α-cristobalite silicon dioxide (P4_12_12), (001) facet, 8.8 Å film by WC → ionization energy 8.1 eV; vs lab value: SiO2 (amorphous): ionisation energy 9.4 eV
orthorhombic germanium monoselenide, sheet, 2 layers by LDA → ionization energy 4.4 eV; vs lab value: GeSe (orthorhombic layered, Pnma): ionisation energy 5.48 eV (XPS)
Hg2SeTe (P3m1), (11-20) facet, 9.1 Å film by HSE06 → ionization energy 5.8 eV
InGa2P3 (Imm2), (100) facet, 7.9 Å film by HSE06@PBE → ionization energy 5.7 eV
hexagonal zinc sulphide, (10-10) facet, 13.1 Å film by PBEsol → ionization energy 6.0 eV; vs lab value: ZnS (phase not stated): ionisation energy 7.5 eV (photothreshold)
Ga6PAs5 (Cm), (010) surface, 6.1 Å film by PBE+D3(BJ) → ionization energy 5.1 eV
SnBiSbTe4, neutral missing Te atom (next to 3 Sb and 3 Sn) in a sheet, 28-atom cell by PBE+D3(BJ) → ionization energy 4.3 eV
tin(IV) selenide, neutral missing Sn atom in a sheet, under +0.5% of biaxial strain in its plane, 36-atom cell by PBE+D3(BJ) → ionization energy 5.5 eV
CuPt-ordered InGaP2, (11-20) facet, 8.0 Å film by PBE+D3(BJ) → ionization energy 5.3 eV
GaAlSb2 (R3m), (11-20) facet, 8.8 Å film by PBE → ionization energy 4.7 eV
Ge5SiP6 (Cm), sheet, 2 layers by PBE+D3 → ionization energy 5.0 eV
rutile (titania), (110) facet, 9.7 Å film by PBE → ionization energy 7.5 eV; vs lab value: ionisation energy 8 eV ((110) face)
germanium(IV) sulfide, sheet by PBEsol → ionization energy 5.6 eV
lithium indium telluride (P3m1), (11-20) facet, 4.5 Å film by PBEsol → ionization energy 5.8 eV
Ge2BiSbTe5 (Cm), (010) facet, 9.2 Å film by HSE06 (remark: doubtful: the step to a band edge, which was taken from another method's bands, may not hold here) → ionization energy 5.0 eV
2H-MoTe2 (P63/mmc), sheet, 1 layer by rev-vdW-DF2 → ionization energy 5.1 eV; vs lab value: MoTe2 (P63/mmc): ionisation energy 4.9 eV ((0001) face, photoemission)
FeOCl-type hafnium nitride chloride, sheet, 2 layers by PBE+D3(BJ) → ionization energy 6.2 eV
thallous oxide (R-3m), sheet, 1 layer by PBE+D3 → ionization energy 4.7 eV
gallium(III) phosphide, (110) facet, 11.7 Å film by WC → ionization energy 5.3 eV; vs lab value: ionisation energy 5.98 eV (single crystal, (110) face, 1x1 surface)
magnesium orthostannate (Pbam), (010) facet, 14.7 Å film by HSE06@PBE → ionization energy 8.0 eV
PtZnO2 (P4/nmm), sheet, 3 layers by PBE → ionization energy 5.7 eV
BiInSe3 (R3m), sheet, 2 layers by r²SCAN+D4 (remark: doubtful) → ionization energy 5.5 eV
Pb6SeS5 (C2/m), (010) facet, 19.2 Å film by r2SCAN → ionization energy 4.5 eV
Sn2ZnO3 (P2_1/m), sheet, 2 layers by HSE06@PBE → ionization energy 4.8 eV
WMoSe4 (Cm), sheet, 1 layer by optB88-vdW → ionization energy 5.5 eV
cadmium metastannate (C2/m), (100) facet, 5.8 Å film by r2SCAN → ionization energy 7.3 eV
WSTe (P63mc), sheet, 2 layers by LDA (remark: doubtful) → ionization energy 3.5 eV
InGaSe2 (P3m1), sheet, 2 layers by r²SCAN+D4 (remark: doubtful) → ionization energy 6.0 eV
In2PBi (R3m), (11-20) facet, 8.8 Å film by PBE → ionization energy 4.3 eV
SnSSe (Cm), sheet, 2 layers by PBEsol+D3(BJ) (remark: doubtful) → ionization energy 6.0 eV
Ga2TeSe, sheet by PBE0@PBE (remark: doubtful) → ionization energy 5.8 eV
SnPbSe2, sheet by SCAN (remark: doubtful) → ionization energy 4.2 eV